First-principles data

We ran PET-OMat-S (machine-learned potential) on InCu2Sb (space group P-6m2, hexagonal) and found that its volume is 19 Å³/atom.

We ran rSCAN on AlB2-type YB2 and found that its volume is 12 Å³/atom. When it is measured, the volume is 11.98 Å³/atom (diffraction).

When Si3C5 (space group P-43m, cubic) is calculated with DFT (LDA), the volume is 9 Å³/atom.

When L12 Pt3In (space group Pm-3m) (-1.5% biaxial strain in the (001) plane) is calculated with DFT-PBEsol, the volume is 16 Å³/atom. As measured, unstrained Pt3In (Pm-3m) has a volume of 15.86 Å³/atom (diffraction).

We ran PBE+D3(BJ) on 2H-SnS2 (space group P-3m1) (at 0.5 GPa) and found that its volume is 22 Å³/atom.

We ran MACE-MPA-0 (machine-learned potential) on D022 VAl3 (space group I4/mmm) and found that its volume is 14 Å³/atom.

We ran DFT-PBE on LaCu2 (space group P6/mmm, hexagonal) and found that its volume is 21 Å³/atom. In the lab, LaCu2 (P6/mmm) shows a volume of 20.76 Å³/atom (diffraction).

We ran DFT-PBEsol on rock-salt YSe and found that its volume is 23 Å³/atom. In experiments on it, the volume is 23.76 Å³/atom (diffraction).